| Compound | Symmetry | System | lab value | Functional | Remark | Result |
|---|---|---|---|---|---|---|
| GaBiAu$_{2}$O$_{4}$ | #164 | - | - | DFT (PBEsol) | - | lowest optical phonon at the zone centre (negative if imaginary) 32.72 cm⁻¹ |
| NbZrHfN$_{3}$ | #107 | - | - | vdW-DF-cx | - | density of states within about 0.2 eV of the Fermi level 0.351 states/eV per atom |
| Bi$_{4}$Pd$_{4}$Hf$_{2}$SrBa | #160 | - | - | DFT (PBEsol) | - | formation energy -0.6 eV/atom |
| SeO$_{2}$ | #96 | - | - | HSE06@PBE | - | computed band gap 3.7 eV |
| AlInNSb | #160 | - | - | DFT (PBEsol) | - | density 5.391 g/cm³; mean distance to the nearest neighbour 2.155 Å; lattice constant a 3.880 Å; lattice constant c 19.67 Å; mean distance from the N site to its 4 nearest neighbours 2.198 Å |
| AlGaN$_{2}$ | #156 | -0.5% uniaxial strain parallel to [1$\bar{1}$00] | - | LAK | - | computed smallest direct gap 3.641 eV |
| FeBiO$_{3}$ | #161 | ferromagnetic order | FeBiO3 (perovskite): saturation moment per atom 0.01 μB (in a saturating field, 5 K, weak ferromagnetism of canted antiferromagnet, epitaxial film, SQUID magnetometry) | DFT (PBEsol) | - | net magnetic moment 0.7 μB/atom |
| D03 AlFe$_{3}$ | - | - | saturation moment per atom 1.3 μB | RPBE | - | net magnetic moment 1.6 μB/atom |
| GaAl4P5 | Imm2 | at 0.5 GPa | - | PET-OMAD-S (machine-learned potential) | - | volume 20 Å³/atom |
| Ta2O5 | Cmmm | - | - | DFT-LDA | - | energy relative to the I4/mmm structure -187.3 meV/atom |
| Si$_{3}$C$_{2}$Ge | #156 | - | - | PET-MAD-S 1.6 (machine-learned potential) | - | volume 13 Å³/atom |
| TiVSi2 | Cmmm | - | - | DFT (r2SCAN) | doubtful | mean Fermi velocity 3.794 10⁵ m/s |
| Mg3Sb2 | Pn-3m | - | Mg3Sb2 (α, P-3m1): density 4.088 g/cm³ | DFT (r2SCAN) | - | density 3.624 g/cm³; mean distance to the nearest neighbour 2.866 Å; lattice constant a 6.619 Å; mean distance from the Sb site to its 6 nearest neighbours 2.866 Å |
| In$_{2}$AsSb | #156 | +1.5% uniaxial strain parallel to [0001] | - | DFT (PBE) | - | mean transverse strain -0.303 % |
| TiO$_{2}$ | #29 | under 6 GPa | TiO2 (phase not stated) at ambient pressure: band gap 3.22 eV | hybrid DFT (HSE06) | - | computed band gap 4.3 eV |
| hexagonal close-packed Ta | - | - | - | PBEsol+SOC | - | density of states within about 0.2 eV of the Fermi level 1.327 states/eV per atom |
| BiNaCs$_{2}$F$_{6}$ | #225 | using the Cs$_{2}$CuBiF$_{6}$ cell parameters | - | DFT (PBEsol) | - | mean distance to the nearest neighbour 2.431 Å; mean distance from the Na site to its 6 nearest neighbours 2.247 Å |
| trirutile Ta$_{2}$MgO$_{6}$ | - | +2.4% uniaxial strain parallel to [001] | - | DFT (PBEsol) | doubtful: the k-points may have missed a band edge, or a crossing of bands | mean electron effective mass 1.25 m_e |
| alpha-quartz SiO$_{2}$ | #154 | +1.2% uniaxial strain parallel to [0001] | - | SevenNet-0+D3(BJ) (machine-learned potential) | - | energy relative to the unstrained cell 0.530 meV/atom; uniaxial stress, positive in tension 1.120 GPa |
| Pd$_{4}$DyLi | #216 | (001) in-plane biaxial strain of -1.5% | - | DFT (PBEsol) | - | volume 17 Å³/atom |
| mullite-type Al$_{4}$Bi$_{2}$O$_{9}$ | - | under biaxial strain of +2% in the (001) plane, other dimensions fixed | - | PBE0@PBE | - | computed smallest direct gap 4.883 eV |
| Ga$_{2}$AlN$_{3}$ | #164 | - | - | DFT-LDA | - | volume 9 Å³/atom |
| BaPd2CSe | #99 | - | - | PET-MAD-S 1.6 (machine-learned potential) | - | elastic constant C11 38.91 GPa; elastic constant C12 103.0 GPa; elastic constant C13 41.85 GPa; elastic constant C33 60.40 GPa; elastic constant C44 15.45 GPa |
| ZnPb$_{3}$S$_{2}$Se$_{2}$ | #8 | - | - | r2SCAN+rVV10 | - | hole mass (harmonic mean over directions) 0.625 m_e |
| LuCsS$_{2}$ | #166 | - | - | revTPSS | - | mean electron effective mass 0.40 m_e |
| YSi$_{2}$ | #191 | (0001) in-plane biaxial strain of +3% | - | PET-OMAD-S (machine-learned potential) | without LO-TO splitting | highest zone-center phonon frequency 349 cm-1 |
| Ba3P | P63/mcm | - | - | DFT (PBEsol) | - | density of states within about 0.2 eV of the Fermi level 1.258 states/eV per atom |
| Zr$_{2}$Se$_{3}$S | - | free-standing 2D crystal, both in-plane lattice constants changed by +3% | - | LDA (VWN) | - | hole mass (harmonic mean over directions) 0.187 m_e |
| 3R-GaSe | - | - | GaSe (P63/mmc): volume 24.24 Å³/atom (diffraction) | PET-MAD-S 1.6+D3(BJ) (machine-learned potential) | - | volume 24 Å³/atom |
| Al$_{2}$CuNi$_{2}$Pt | #99 | - | - | WC | doubtful: it includes the strain energy of another functional's geometry | formation energy -0.4 eV/atom |
| Sn4Ge9C3 | P3m1 | - | - | PET-OMAD-S (machine-learned potential) | without LO-TO splitting | highest zone-center phonon frequency 620 cm-1 |
| awaruite (Ni$_{3}$Fe) | - | - | volume 11.14 Å³/atom (diffraction) | EAM (force field) | - | volume 10 Å³/atom |